Simulation summary

We ran B3PW91 on HgS in P6$_{3}$mc and found that its theoretical band gap is 0.00 eV. Experiment gives HgS (phase not stated) a band gap of 2.0 eV (pigment vermilion).
When thortveitite-type In$_{2}$Ge$_{2}$O$_{7}$ in C2/m is calculated with DFT-PBEsol, the theoretical band gap is 1.99 eV. When it is measured, the band gap is 4.43 eV.
When 2H delafossite CuGaO$_{2}$ ((0001) plane strained biaxially by +1.6%, remaining dimensions unchanged) is calculated with AM05, the theoretical band gap is 0.77 eV. In experiments on unstrained CuGaO2 (Pna21), the band gap is 1.47 eV (powder, diffuse reflectance absorption edge).
We ran DFT-PBEsol on TiMoN$_{2}$ in Pmm2 and found that its theoretical band gap is 0.00 eV.
We ran GW (G0W0 from PBE) on 4H-SiC ((0001)-plane biaxial strain: +2%) and found that its theoretical band gap is 2.93 eV. As measured, unstrained SiC (4H, P63mc) has a band gap of 3.1 eV (298 K).
We ran DFT (LDA) on InAl3AsBi3 in Cm (+1.2% biaxial strain in the (001) plane) and found that its theoretical band gap is 0.00 eV.
When a sheet of GeS (on the lattice of GeSe) is calculated with PBE0@PBE, the theoretical band gap is 3.02 eV.
We ran GW (G0W0 from PBE) on In$_{2}$GaAlS$_{6}$ in P$\bar{6}$m2 and found that its theoretical band gap is 1.26 eV.
We ran rev-vdW-DF2 on h-BN in P6$_{3}$/mmc and found that its theoretical band gap is 3.54 eV. As measured, it has a band gap of 6.08 eV (hexagonal layered, two-photon excitation spectroscopy).
When HfZrO$_{4}$ in P$\bar{4}$m2 is calculated with GW (G0W0 from PBEsol), the theoretical band gap is 5.95 eV.
When MgLaTl in P$\bar{6}$2m is calculated with DFT-PBEsol, the theoretical band gap is 0.00 eV.
We ran HSE06@PBE on Cs$_{2}$SnI$_{6}$ double perovskite and found that its theoretical band gap is 0.96 eV.
We ran DFT-PBEsol on Bi$_{3}$Sb in Pm (uniaxial [001] strain of +2.25%, laterally clamped) and found that its theoretical band gap is 0.00 eV.
When ZrWAg$_{2}$S$_{4}$ in P3m1 (under an applied pressure of 1 GPa) is calculated with DFT-PBE, the theoretical band gap is 0.00 eV.
We ran r2SCAN+rVV10 on HfSnSe$_{4}$ in P4/mmm and found that its theoretical band gap is 0.00 eV.
We ran HSE06@PBE on HfZrGeSiS$_{8}$ in I$\bar{4}$ and found that its theoretical band gap is 1.10 eV.
When GeSSe in Cc (uniaxial [001] strain of -3%) is calculated with DFT-HSE06, the theoretical band gap is 2.87 eV.
When FeAl$_{2}$F$_{9}$ in P$\bar{3}$m1 ((0001)-plane biaxial strain: +1%) is calculated with DFT-PBE, the theoretical band gap is 1.94 eV.
We ran SCAN on NaSbSTe in Pmm2 and found that its theoretical band gap is 0.00 eV.
When CoIr$_{2}$ in P$\bar{3}$m1 ((0001)-plane biaxial strain: +3%) is calculated with DFT-PBE, the theoretical band gap is 0.00 eV.
When Mg4VN4 in P-43m is calculated with DFT (LDA), the theoretical band gap is 0.00 eV.
When Ba2FeNbO6 in P4/mmm (-3% biaxial strain in the (110) plane) is calculated with r2SCAN+rVV10 (remark: not the ground state), the theoretical band gap is 0.00 eV.
We ran r2SCAN0 on InAlAsSb in Ima2 (Cm order) and found that its theoretical band gap is 1.65 eV.
When BaCdFeH$_{6}$ in F$\bar{4}$3m is calculated with DFT-HSE06, the theoretical band gap is 2.99 eV.